Calculated properties

Calculations on trigonal ordered W0.5Mo0.5S2 [P-3m1, trigonal] with PBE+D3(BJ) yield a V/N of 17.4 Å³/atom.

With DFT (PBEsol), we obtain for orthorhombic Ni3Cu3Sn2 [Amm2, orthorhombic] (-0.75% biaxial strain in the (001) plane) a V/N of 13.0 Å³/atom.

With WC, we obtain for hexagonal In2GaAlO6 [P-6m2, hexagonal] a V/N of 11.4 Å³/atom.

Calculations on MnP-type PtGe [Pnma, orthorhombic] (-2% uniaxial strain along [010]) with DFT (PBEsol) yield a V/N of 16.3 Å³/atom. Measurements on unstrained PtGe (Pnma) find a volume of 16.08 Å³/atom (diffraction).

With PET-OMAD-S (machine-learned potential), we obtain for trigonal AlBN2 [P3m1, trigonal] a V/N of 8.2 Å³/atom.

With DFT-LDA, we obtain for Sc3InN4 [Cmmm] a V/N of 11.3 Å³/atom.

With r²SCAN+D3(BJ), we obtain for trigonal Pb2MgSeTe2 [P3m1, trigonal] (at 3 GPa) a V/N of 27.9 Å³/atom.

With PET-OMat-S (machine-learned potential), we obtain for cubic FePtPd2 [Fm-3m, cubic] (at 8 GPa) a V/N of 14.4 Å³/atom.